First-principles data

| Formula | Space group | Case | experimental value | Functional | Result |
|---|---|---|---|---|---|
| CuY3S6 | P-1 | - | - | B3LYP | computed direct band gap 1.282 eV |
| Ca2Ba2SiGeSe8 | Pm | in the unit cell of Ba2Ca2SiGeS8 | - | GW (G0W0@r²SCAN) | computed direct band gap 3.147 eV |
| B4P2AsSb | P-4m2 | uniaxial [001] strain of -3% | - | DFT-HSE06 | computed direct band gap 1.341 eV |
| Rb3BAs2 | C2/c | under +1.8% shear between [001] and [010] | - | B3PW91 | computed direct band gap 2.896 eV |
| Ba4Pd4Te3Se | Imm2 | - | - | DFT-HSE06 | computed direct band gap 0.597 eV |
| Sc2MgSe4 spinel | - | - | band gap 2.3 eV (powder, optical absorption) | evGW0@r²SCAN | computed direct band gap 2.805 eV |
| AlCd2PN4 | Pmn21 | - | - | SOGGA11-X | computed direct band gap 4.390 eV |
| AlSc2Y2N5 | R3m | uniaxial [1-100] strain of +1% | - | CAM-B3LYP+SOC | computed direct band gap 4.966 eV; E_strain 0.995 meV per atom; uniaxial tensile stress (negative in compression) 2.613 GPa |
| LuBa2PO6 | Fm-3m | +1.6% biaxial strain in (001), no Poisson relaxation | - | r²SCAN+rVV10+SOC | computed direct band gap 4.912 eV |
| rutile GeO2 | P42/mnm | -2.25% biaxial strain in the (110) plane, other dimensions held | unstrained GeO2 (rutile, P42/mnm): band gap 4.68 eV (10 K, optical absorption) | WC | computed direct band gap 2.371 eV |
| AlIn4N5 | Imm2 | uniaxial [010] strain of +1.2% | - | B1WC | computed direct band gap 0.973 eV |
| BaAu2O4 | I41/a | -1.2% uniaxial strain along [001] | - | DFT-HSE06 | computed direct band gap 3.198 eV |
| rutile-type SiO2 | - | uniaxial [100] strain of -3% | unstrained SiO2 (P42/mnm): optical gap 8.75 eV (single crystal, 290 K, optical absorption threshold) | DFT-r2SCAN | computed direct band gap 6.697 eV |
| K2Rb3CsAs2 | P3m1 | at p = 1 GPa | - | HISS | computed direct band gap 1.009 eV |
| PtSn3S4Se4 | P3m1 | - | - | rVV10 | computed direct band gap 0.795 eV |
| CuAgSr2Se4 | C2/m | - | - | DFT-HSE06 | computed direct band gap 1.059 eV |
| SiGe7 | P-4m2 | - | - | DFT-HSE06 | computed direct band gap 1.094 eV |
| Ge5C3 | I-42m | on the lattice of Si5C3 | - | PBE0 | computed direct band gap 1.587 eV |
| Si13C | I-4m2 | - | - | DFT-HSE06 | computed direct band gap 0.367 eV |
| HfAg2BeTe3Se | P1 | - | - | DFT-HSE06 | computed direct band gap 2.220 eV; direction-averaged hole mass mh (harmonic mean) 0.642 m_e |
| TaSc3O7 | C2221 | - | - | DFT-HSE06 | computed direct band gap 5.241 eV |
| ZrHfS4 | P2/m | - | - | r²SCAN+D3(BJ) | computed direct band gap 1.315 eV |
| Zn3CdMgTe5 | R3m | - | - | DFT-HSE06 | computed direct band gap 1.982 eV |
| In2Sc2LaN5 | Imm2 | - | - | DFT-HSE06 | computed direct band gap 1.804 eV |